Computed values

Task: estimate the r²SCAN result for the gallium telluride Ga7Te10 (space group R32) (uniaxial [1-100] strain of +1.2%).
Answer: length of lattice vector c 18.00 Å, D_calc 5.254 g/cm^3, mean NN distance 2.607 Å, minimum first-shell coordination distance d_min of Te 2.561 Å, d_max from Te to its first coordination shell 2.694 Å and strain averaged over the two transverse directions -0.220 %
Experiment gives unstrained Ga7Te10 (R32) a = 14.323, c = 17.855 Å (diffraction).

Task: estimate the GGA-PBEsol result for the strontium zirconium ruthenium oxide Sr2ZrRuO6 (space group I4/m) (at 1.5 GPa).
Answer: cell length a 5.618 Å, length of lattice vector c 8.058 Å, D_calc 6.054 g/cm^3 and mean NN distance 2.105 Å